Task: estimate the BEEF-vdW result for ZrCr2Mn (space group F-43m) (on the lattice of TiCr2Mn) (remark: without LO-TO splitting).
Answer: highest-frequency Γ mode without LO–TO splitting 305 cm-1

Q: What does MEAM (force field) give for Mn2FeNi (space group Pmm2)?
A: The lowest Γ-point phonon frequency excluding acoustic modes (imaginary reported as negative) is 117.2 cm-1.

Q: What does PBEsol give for tetragonal yttrium palladium germanide (YPd$_2$Ge$_2$) (space group I4/mmm) (-0.5% uniaxial strain parallel to [100])?
A: The mean atomic volume is 17.8 Å^3/atom.

Task: estimate the PBEsol result for wurtzite ZnO (space group P63mc) (+4.5% shear strain between [1-100] and [11-20]).
Answer: strain energy E$_s$ 2.926 meV/atom and τ 1.774 GPa

Task: estimate the HSE06 result for hexagonal lithium peroxide (space group P$\bar{6}$m2) (at 4 gigapascals).
Answer: calculated band gap 3.75 eV
In the lab, LiO (P63/mmc) at ambient pressure shows an optical gap of 3.0 eV (powder, 295 K, UV/Vis diffuse reflectance).

Q: What does PBEsol give for AlIr2Sn2 (space group P-3m1)?
A: The electron-phonon resistivity at 300 K is 13.7 μΩ·cm.

Q: What does AFQMC give for orthorhombic lithium magnesium gallium oxide (LiMgGaO$_3$) (space group Imm2)?
A: The cohesive energy is 4.884 eV/atom.

Q: What does r2SCAN+rVV10 give for trigonal intermetallic CoAuCu (space group P3m1) (biaxially strained by +3% in the (11$\bar{2}$0) plane, cell otherwise fixed)?
A: The net magnetic moment μ is 0.66 μB per atom.